Simulation summary

| Formula | Space group | Case | Functional | Formation enthalpy [eV/atom] | expt. |
|---|---|---|---|---|---|
| hexagonal yttrium trichloride | P63/mmc, #194 | - | r2SCAN+D4 | -2.58 | YCl3 (C2/m): formation enthalpy -1000 kJ/mol (298 K, evaluated from experimental literature data) |
| NaCa2ScSb2N6 | C2/m | - | r2SCAN+rVV10 | -0.76 | - |
| hexagonal W2B3 | P63/mmc, #194 | - | r2SCAN | -0.17 | - |
| cubic iridium(III) fluoride | Im-3, #204 | - | r2SCAN+rVV10 | -1.49 | Ir2F6 (R-3c): formation enthalpy -1013 kJ/mol (0 K) |
| trigonal Ga4SeS3 | P-3m1, #164 | - | HSE06 | -0.74 | - |
| Ba2YCu3O7 | Pmmm | - | r2SCAN | -2.06 | formation enthalpy -2660 kJ/mol (solution calorimetry) |
| trigonal Ta4Nb3Te14 | P3, #143 | - | r2SCAN+rVV10 | -0.46 | - |
| tetragonal CoNi4Cu11 | P4/mmm, #123 | - | r2SCAN | 0.01 | - |
| cubic Co8Zn3Ge5 | Pm-3m, #221 | - | r2SCAN | 0.00 | - |
| Ca3SiO | R-3 | - | HSE06 | -1.18 | - |
| tetragonal Ni5BeGa2B2 | P4/mbm, #127 | - | r2SCAN | -0.22 | - |
| rhombohedral As2Te2S | R-3m, #166 | - | rev-vdW-DF2 | -0.07 | - |
| orthorhombic GaSbTe2 | Pnma, #62 | - | r2SCAN+rVV10 | -0.21 | - |
| trigonal Mg6Ga2O9 | P-31m, #162 | - | HSE06 | -2.50 | - |
| Fe4Ni3Pt2 | I4/mmm | - | r2SCAN | -0.13 | - |
| cubic DyHf15C16 | Im-3m, #229 | - | r2SCAN | -1.02 | - |
| GdO | P3m1 | - | r2SCAN+rVV10 | -3.11 | - |
| rhombohedral LaBiO3 | R-3m, #166 | - | r2SCAN+U | -2.58 | - |
| trigonal YPdTe2 | P-3m1, #164 | - | r2SCAN+rVV10 | -1.04 | - |
| orthorhombic RbLi2Bi | Pmmn, #59 | - | r2SCAN+rVV10 | -0.60 | - |
| CoGeTe | R3 | - | r2SCAN | 0.12 | - |
| Ni4GeAs3 | P63/mmc | - | r2SCAN+rVV10 | -0.31 | - |
| cubic Cu3WAsSe3 | I-43m, #217 | spin polarisation off | r2SCAN | -0.29 | - |
| tetragonal lanthanum(III) molybdate | P-421m, #113 | - | r2SCAN | -2.72 | La2Mo3O12 (monoclinic, C2/c): formation enthalpy -4324 kJ/mol |
| Be4ThN4 | I41/amd | - | r2SCAN | -1.32 | - |
| Cu8Mo3SO19F | Pm | - | HSE06 | -1.24 | - |
| TaNi6Te2 | Cmmm | - | r2SCAN | -0.20 | - |
| tetragonal SnSe4 | I-42d, #122 | - | r2SCAN+rVV10 | -0.15 | - |
| monoclinic SrAl2As2 | P21/c, #14 | - | r2SCAN | -0.82 | - |
| cubic Al16GeAs15 | I-43m, #217 | - | r2SCAN | -0.56 | - |
| orthorhombic La4Y8Ni8Cu4Si20SeS3 | Pmm2, #25 | - | r2SCAN | -0.99 | - |
| orthorhombic Ni5Ga4As2 | Immm, #71 | - | r2SCAN | -0.20 | - |